Formula	Space group	Case	Theory	Remark	Volume [Å³ per atom]	measured
orthorhombic Li12Mn4SO11	Amm2	-	PET-OMat-S (machine-learned potential)	not the ground state	11	-
monoclinic Cu2InAlO4	C2/m	uniaxial strain ∥ [100]: +0.5%	SevenNet-0+D3(BJ) (machine-learned potential)	-	12	-
monoclinic ordered Ge0.25Si0.75O2	P2/m	uniaxial strain ∥ [100]: +3%	DFT-PBEsol	-	8	-
NaCd	Pmmn	-2.4% uniaxial strain along [100]	WC	-	24	-
trigonal Sn2SiGe3	P3m1	-	DFT-PBEsol	-	26	-
rhombohedral Sm2TiAlO6	R-3	-	SevenNet-0 (machine-learned potential)	-	11	-
rhombohedral silver (Ag)	R-3m	-	MS2	-	17	Ag (Fm-3m): volume 16.87 Å³/atom (diffraction)
Tl3Al	P-6m2	at 2 GPa	PW91	-	27	-
trigonal CdZnSSe	P3m1	-1.5% (0001) biaxial strain	PBEsol+D3(BJ)+U	-	22	-
Sn3Ge3Si4	Imm2	+3.6% biaxial strain in the (100) plane	PET-OMAD-S (machine-learned potential)	-	26	-
α-zirconium monosilicide	-	-	SevenNet-l3i5 (machine-learned potential)	-	18	volume 17.41 Å³/atom (diffraction)
niggliite (PtSn)	-	-	DFT-PBEsol	-	20	volume 19.91 Å³/atom (diffraction)
orthorhombic PZO (PbZrO3)	Amm2	-3% (100) biaxial strain	DFT-PBE	-	14	unstrained PbZrO3 (Amm2): volume 14.36 Å³/atom (diffraction)
Au3PS3	R3c	-	DFT-r2SCAN	-	22	-
L12 NbRu3	Pm-3m	-	RPBE	-	15	-
trigonal Co2PdPtNi2	P3m1	uniaxial strain ∥ [0001]: -1.6%	EAM (force field)	-	12	-